Calculated properties

At the vdW-DF3-opt1 level, Mn3Ta5 (P4/mmm, no. 123) shows a volume of 14.9 Å³ per atom.

At the r²SCAN level, Ag2Ge3 (P6_3/mmc, no. 194) (remark: doubtful: it relaxed to a cell whose proportions differ from the given one's by over 8%) shows a lowest optical phonon at the zone centre (negative if imaginary) of 16.52 cm⁻¹.

At the GGA-PBEsol level, Ga4N3P (R3m, no. 160) (at a pressure of 2 GPa) shows a volume of 13.1 Å³ per atom.

According to OFR2, SnPt6Ta (P4/mmm, no. 123) (under biaxial strain of -4.5% in the (001) plane, other dimensions fixed) has a density of states within about 0.2 eV of the Fermi level of 0.545 states/eV per atom, an energy relative to the unstrained cell of 130.6 meV/atom and a mean in-plane stress, positive in tension of -33.03 GPa.

According to GGA-PBEsol, Cr2La2CSi2 (I4/mmm, no. 139) (at a pressure of 6 GPa) has a density of states within about 0.2 eV of the Fermi level of 0.895 states/eV per atom.

According to GGA-PBEsol, Al4FeMn3 (P4/mmm, no. 123) (uniaxial [001] strain of -3%) has a density of states within about 0.2 eV of the Fermi level of 0.824 states/eV per atom, a spin polarisation near the Fermi level of -71.61 %, a largest spin moment on one atom of 2.009 μB, a magnetocrystalline anisotropy (positive for an easy axis) of 0.103 meV/atom, a magnetocrystalline anisotropy per volume (positive for an easy axis) of 1.365 MJ/m³ and an orbital moment of the most magnetic element of 0.048 μB.

At the HSE level, ordered Ta0.5Nb0.5W (Pmmm, no. 47) (remark: doubtful: it includes the strain energy of another functional's geometry) shows a formation energy of -0.05 eV per atom.

At the GGA-PBEsol level, CoFe7 (I4/mmm, no. 139) shows a volume of 10.9 Å³ per atom.

According to HSE, TiSrB4 (P6/mmm, no. 191) has a density of states within about 0.2 eV of the Fermi level of 0.245 states/eV per atom.

In the lab, unstrained UAsTe (UGeTe type, I4/mmm) shows a band gap of 0 eV (metallic, no gap). According to HISS, UAsTe (P4/nmm) (+3% biaxial strain in the (001) plane) has a calculated band gap of 0.00 eV.

At the r²SCAN+D3(BJ) level, Sn3Ti2S5Se5 (Cm, no. 8) (under biaxial strain of +1.5% in the (001) plane) shows an energy relative to the unstrained cell of 4.418 meV/atom and a mean in-plane stress, positive in tension of 2.080 GPa.

According to rVV10, ordered ZrSe1.2Te0.8 (P-3m1, no. 164) (under biaxial strain of +1% in the (0001) plane) has a density of states within about 0.4 eV of the Fermi level of 0.304 states/eV per atom, an energy relative to the unstrained cell of 1.752 meV/atom and a mean in-plane stress, positive in tension of 0.919 GPa.

In experiments on InCuTe2 (I-42d), the bulk modulus is 45.4 GPa. At the GGA-PBEsol level, InCuTe2 (I-42d, no. 122) shows a bulk modulus of 51 GPa.

At the MS-B86bl level, BaSbAs2 (C2/m) shows a density of states within about 0.2 eV of the Fermi level of 0.057 states/eV per atom.

According to r²SCAN+D3(BJ)-ATM, C4HN5 (P2_1/c, no. 14) (uniaxial [100] strain of +1.5%) has a hole mass (harmonic mean over directions) of 6.105 m_e, an energy relative to the unstrained cell of 0.098 meV/atom and a uniaxial stress, positive in tension of 0.182 GPa.

According to GGA-PBEsol, GaCu2Sc2 (P4/mbm, no. 127) has a volume of 16.5 Å³ per atom.

At the rVV10 level, Pb2CaBr6 (R-3m, no. 166) shows a mean electron effective mass of 0.40 electron masses.

At the G0W0+BSE level, hexagonal delafossite CuYO2 shows a binding energy of the lowest direct exciton of 0.844 eV, a reflectance at 589 nm of 18.45 % and a refractive index at 589 nm of 2.506.

According to GGA-PBEsol, HfO2 (P42/nmc) (-0.8% uniaxial strain along [110]) (remark: doubtful) has a hole mass (harmonic mean over directions) of 1.244 m_e.

At the r²SCAN level, Co5Cu (Cmmm, no. 65) (under biaxial strain of +2.25% in the (100) plane) shows a net magnetic moment of 1.55 μB per atom.

According to r²SCAN, CaPd2SiP (I4mm) (-1% uniaxial strain along [100]) has a density of states within about 0.2 eV of the Fermi level of 0.417 states/eV per atom, an energy relative to the unstrained cell of 0.768 meV/atom and a uniaxial stress, positive in tension of -1.367 GPa.

At the rev-vdW-DF2 level, HCl (Pnma) (at 6 GPa) shows a mean electron effective mass of 0.56 electron masses.

According to GGA-PBEsol, CdSbAs (P3m1, no. 156) has an elastic constant C33 of 77.88 GPa, an elastic constant C44 of 32.55 GPa, a Poisson's ratio (Hill average) of 0.311, a longitudinal speed of sound in a polycrystal of 3.483 km/s, a transverse speed of sound in a polycrystal of 1.824 km/s and an elastic Debye temperature of 210.3 K.

At the optPBE-vdW level, IrAgCuBr6 (R3, no. 146) (remark: doubtful: the smearing may have much effect on the result) shows a net magnetic moment of 0.10 μB per atom.

According to GGA-PBEsol, Na2Zn2BiAs (P-4m2) (remark: doubtful: the cell is unstable against strain in DFT) has an elastic constant C11 of 58.72 GPa, an elastic constant C12 of 33.97 GPa, an elastic constant C13 of 24.64 GPa, an elastic constant C33 of 71.32 GPa and an elastic constant C44 of -11.59 GPa.

At the optB88-vdW level, ordered In2CS0.5Se0.5 (I-4, no. 82) shows a hole mass (harmonic mean over directions) of 0.087 m_e.

At the MACE-MPA-0 (machine-learned potential) level, ZnPdLa2As2O2 (P-4m2, no. 115) shows a volume of 18.4 Å³ per atom.

At the DD-RSH-CAM level, MgGeO2 (I4mm) shows a calculated band gap of 3.38 eV.

At the r²SCAN level, ordered GaP0.6As0.4 (C2, no. 5) (under biaxial strain of -3% in the (010) plane, other dimensions fixed) shows a mean distance to the nearest neighbour of 2.332 Å, a shortest distance from P to its first shell of neighbours of 2.316 Å and a longest distance from P to its first shell of neighbours of 2.323 Å.

At the r²SCAN level, NiFe5Cr (R3m, no. 160) (remark: doubtful) shows a calculated band gap of 0.00 eV.

According to MACE-MPA-0 (machine-learned potential), SnTe3 (P4/mmm) has a formation energy of -0.14 eV per atom.

According to BEEF-vdW, MnBa2Se4 (Fmmm, no. 69) (remark: not the ground state) has a density of states within about 0.4 eV of the Fermi level of 0.708 states/eV per atom and a largest spin moment on one atom of 3.164 μB.